Calculated properties

When Al1 Ga1 In2 O6 (space group Cm) is calculated with PBE (remark: doubtful: it includes the strain energy of another functional's geometry), the enthalpy of mixing ΔH_mix from the Cm end members Ga3AlO6 and In3AlO6 is 19.66 meV per atom.

We ran PBEsol on the (11-20) facet of Al1 As1 B2 P2 (space group P3m1) (7.0 Å thick film) (remark: doubtful: it includes the strain energy of another functional's geometry) and found that its specific surface energy is 1.03 J m-2.

When a sheet of ZrTe2 (space group P-3m1) (2 layers) is calculated with PW91, the workfunction is 4.84 eV.

We ran rSCAN on B1 C7 Cs1 (space group Amm2) and found that its computed largest Eg near the Fermi energy is 0.490 eV and its computed energy gap between occupied and unoccupied states is 0.490 eV.

When the (001) surface of B20 CoSi (space group P213) (11.1 Å film) is calculated with PBE, the average nearest-neighbor distance is 2.318 angstrom, the slab thickness between the outermost nuclei is 9.604 angstrom and the minimum interatomic distance is 2.292 angstrom.

When the (100) surface of η2-AlCu (space group C2/m) (4.0 Å film) is calculated with EAM (force field), the specific surface energy is 1.20 J m-2.

When a 2D sheet of S1 Sb2 Se1 Te1 (space group R3m) (1L nanosheet) is calculated with HSE06@PBE (remark: doubtful), the ionization potential is 5.70 eV.

We ran optB88-vdW on Sb substituting for Mo in NbMoS4 (space group P-6m2) (1 in 4) (remark: doubtful: it includes the strain energy of another functional's geometry) and found that its energy of substitution is 4.93 eV.

We ran MACE-MPA-0 (machine-learned potential) on Ag4 Au1 Eu1 (space group Cmmm) and found that its bulk modulus K is 65 GPa.

When the (11-20) facet of Cd1 Se1 Sn1 Te1 (space group R3m) (8.7 Å thick film) is calculated with PBEsol, the conduction band minimum below the vacuum level is 4.08 eV.

When the (100) facet of Ag1 Cu1 Ni1 Sn1 (space group Pmn2_1) (6.7 Å thick film) is calculated with r²SCAN, the workfunction is 4.66 eV.

We ran PBE+D3(BJ) on a 2D sheet of In2 S1 Se1 (space group R3m) (3 ML) and found that its computed energy band gap is 0.89 eV.

When the neutral W vacancy in WC-type WN (supercell of 36 atoms, under tungsten-rich conditions) is calculated with MACE-MPA-0 (machine-learned potential), the formation enthalpy is -0.42 eV.

When Ti substituting for Zr in α-Zr (space group P63/mmc) (1 in 36) is calculated with r²SCAN, the unit-cell edge length a is 3.238 angstrom, the c-axis length is 5.140 angstrom, the average nearest-neighbor distance at the 12-coordinate dopant site is 3.171 angstrom and the per-atom volume change ΔV/V0 is -0.697 %.

When the (100) facet of Ge1 Pd2 Si1 (space group Pmma) (9.8 Å thick film) is calculated with PET-OMat-S (machine-learned potential), the specific surface energy is 0.54 J m-2.

When a Ti-for-In substitution in Ag1 In1 S2 (space group P3m1) (1 in every 9 substituted) is calculated with r²SCAN, the N(E) within ~0.4 eV of EF is 0.182 states/eV per atom, the spin polarization ratio near the Fermi energy is 36.35 %, the net spin magnetization integrated over the cell is 0.736 μ_B and the maximum local spin moment is 0.488 μ_B.

When Mg2 S3 Te1 Zn2 (space group Amm2) is calculated with MACE-MPA-0 (machine-learned potential), the polycrystalline shear wave velocity is 2.316 km/s and the elastic Debye temperature θD is 267.9 K.

In the lab, Se (P21/c) shows a volume of 30.13 Å³/atom (diffraction). We ran LAK on Se (space group Pm-3m) and found that its average volume per atom is 23.2 A^3/atom.

We ran HSE06@PBE on the (010) facet of Br4 In1 Rb1 (space group P2_1/c) (10.8 Å thick film) and found that its computed energy band gap is 3.49 eV.

When neutral Si on the C site in C1 Si7 (space group P-43m) (supercell of 32 atoms, under silicon-rich conditions) is calculated with PBE, the formation enthalpy is -0.08 eV.

When Ag1 Cl6 Cs1 In1 K1 (space group F-43m) is calculated with WC (remark: doubtful), the harmonic mean of the directional hole effective masses is 0.602 m0.

We ran LDA on a 2D sheet of Cl6 Ni1 Ti1 (space group R3) (2 ML) and found that its maximum local spin moment is 1.377 μ_B.

We ran HSE06 on the (001) facet of marcasite FeS2 (6.8 Å thick film) (remark: doubtful: the k-mesh, or the interpolation on it, may be too coarse) and found that its conduction band minimum below the vacuum level is 4.21 eV.

When the (111) facet of Ir1 Sn2 (space group Fm-3m) (7.3 Å thick film) is calculated with LDA (remark: doubtful: it includes the strain energy of another functional's geometry), the specific surface energy is 0.90 J m-2.